r2SCAN+D3(BJ) run on C4H4As8 (space group P21/c), at 4 GPa finished: lattice constant a = 8.503 Å, length of lattice vector b = 5.838 Å, unit-cell edge length c = 11.60 Å, mass per unit volume = 4.511 g/cm^3, average nearest-neighbor distance ⟨dNN⟩ = 1.622 Å, min. As–1NN distance = 1.919 Å
DFT (r2SCAN) run on Ni3 P4 Pd1 Ti2 Zr1 (space group No. 6), +1.5% isotropic strain within the (001) plane finished: lattice constant a = 6.275 Å, length of lattice vector b = 3.695 Å, unit-cell edge length c = 6.853 Å, mass per unit volume = 6.203 g/cm^3, average nearest-neighbor distance ⟨dNN⟩ = 2.344 Å, min. Zr–1NN distance = 2.634 Å
DFT (r2SCAN) run on Mo5Ge3 (space group I4/mcm), +0.75% uniaxial strain along [001] finished: lattice constant a = 9.829 Å, unit-cell edge length c = 4.996 Å, mass per unit volume = 9.601 g/cm^3, average nearest-neighbor distance ⟨dNN⟩ = 2.559 Å, min. Ge–1NN distance = 2.498 Å, maximum distance from Ge to its first-shell neighbors = 2.836 Å [experimental value: unstrained Mo5Ge3 (I4/mcm): a = 9.845, c = 4.965 Å (single crystal, single-crystal diffraction)]
DFT (r2SCAN) run on FeAlGe (iron aluminum germanide) (space group No. 107) finished: lattice constant a = 3.151 Å, unit-cell edge length c = 7.827 Å, mass per unit volume = 6.642 g/cm^3, average nearest-neighbor distance ⟨dNN⟩ = 2.509 Å
hybrid DFT (HSE06) run on copper zinc tin sulfide (space group No. 31) finished: lattice constant a = 7.652 Å, length of lattice vector b = 6.668 Å, unit-cell edge length c = 6.330 Å, mass per unit volume = 4.518 g/cm^3, average nearest-neighbor distance ⟨dNN⟩ = 2.337 Å, min. Cu–1NN distance = 2.321 Å [experimental value: Cu2ZnSnS4 (tetragonal): density = 4.49 g/cm³ (directly measured)]
HSE06+D3 run on AlBiSe (aluminum bismuth selenide) (space group No. 11) finished: lattice constant a = 6.349 Å, length of lattice vector b = 3.967 Å, unit-cell edge length c = 7.509 Å, mass per unit volume = 5.736 g/cm^3, average nearest-neighbor distance ⟨dNN⟩ = 2.535 Å, β (conventional cell) = 105.4 °
DFT (r2SCAN) run on VAg5 (space group P2/m), at 3 GPa finished: lattice constant a = 4.120 Å, length of lattice vector b = 4.029 Å, unit-cell edge length c = 6.394 Å, mass per unit volume = 9.755 g/cm^3, average nearest-neighbor distance ⟨dNN⟩ = 2.843 Å, min. V–1NN distance = 2.846 Å
hybrid DFT (HSE06) run on K3NaAu2As2 (space group Pm) finished: lattice constant a = 6.092 Å, length of lattice vector b = 6.145 Å, unit-cell edge length c = 6.297 Å, mass per unit volume = 4.983 g/cm^3, average nearest-neighbor distance ⟨dNN⟩ = 2.899 Å, β (conventional cell) = 104.8 °